{"formula": "Ge2SSe", "sg": "P21/m", "case": "-1.6% uniaxial strain along [100]", "xc": "PW91", "reciprocal of the direction-averaged inverse hole effective mass [mₑ]": 0.425}
{"formula": "CsCl-type ZnMn", "case": "-0.8% biaxial strain in the (001) plane", "xc": "PBE", "cell volume per atom [Å^3/atom]": 13.8, "measured": "unstrained ZnMn (Pm-3m): volume = 14.47 Å³/atom (diffraction)"}
{"formula": "Co2RuSi6", "sg": "Immm, No. 71", "xc": "PBEsol", "D(E) averaged from about 0.2 eV below to about 0.2 eV above E_F [states/eV per atom]": 0.464}
{"formula": "zirconium ditelluride (ZrTe2)", "sg": "P-3m1, No. 164", "xc": "PBE+D3(BJ)", "D(E) averaged from about 0.2 eV below to about 0.2 eV above E_F [states/eV per atom]": 0.338, "avg. Fermi velocity v_F [10⁵ m/s]": 5.423}
{"formula": "In3Ni2", "sg": "P-3m1, No. 164", "xc": "AM05", "D(E) averaged from about 0.2 eV below to about 0.2 eV above E_F [states/eV per atom]": 0.367}
{"formula": "wurtzite ZnO", "sg": "P63mc", "case": "at 20 GPa", "xc": "LDA", "cell volume per atom [Å^3/atom]": 10.4, "measured": "ZnO (P63mc) at ambient pressure: volume = 11.90 Å³/atom (293 K, diffraction)"}
{"formula": "PtCo2RuSi8", "sg": "P4/mmm, No. 123", "xc": "SCAN", "D(E) averaged from about 0.4 eV below to about 0.4 eV above E_F [states/eV per atom]": 0.278}
{"formula": "NbTaP2", "sg": "Imm2, No. 44", "case": "-1% uniaxial strain along [100]", "xc": "MACE-MPA-0 (machine-learned potential)", "cell volume per atom [Å^3/atom]": 15.4}
{"formula": "HgZn2CdSe2Te2", "sg": "Cmm2, No. 35", "case": "+4.5% shear strain between [010] and [100]", "xc": "HSE06@PBE", "theoretical min. direct gap [eV]": 0.888}
{"formula": "molybdenum disulphide (MoS2)", "case": "freestanding sheet, +2% uniaxial strain along a shortest lattice vector, other dimensions held", "xc": "HSE06", "electron affinity χ [eV]": 4.38}
{"formula": "TiNbSi4", "sg": "F222, No. 22", "xc": "PBE", "E_form [eV/atom]": -0.55}
{"formula": "2H delafossite silver aluminum oxide", "case": "+1.5% biaxial strain in the (0001) plane", "xc": "HSE06@PBE", "theoretical bandgap [eV]": 2.88, "measured": "unstrained AgAlO2 (β, cristobalite type): band gap = 2.83 eV"}
{"formula": "Zr2GeSiO8", "sg": "I-4, No. 82", "case": "-2.4% uniaxial strain along [110]", "xc": "PW91", "cell volume per atom [Å^3/atom]": 10.4}
{"formula": "Ni3Co2Fe4Mn", "sg": "P4mm, No. 99", "case": "on the lattice of MnFe4Pd2Ni3", "xc": "PBE", "magnetic moment per atom [μB/atom]": 1.96}
{"formula": "low cristobalite (silicon dioxide)", "xc": "PBE+D3", "cell volume per atom [Å^3/atom]": 12.9, "measured": "volume = 14.27 Å³/atom (296 K, diffraction)"}
{"formula": "B1 calcium sulphide", "xc": "GW (G0W0 from PBE)", "theoretical min. direct gap [eV]": 4.931, "measured": "smallest direct gap = 5.34 eV (NaCl structure, 2 K, at X)"}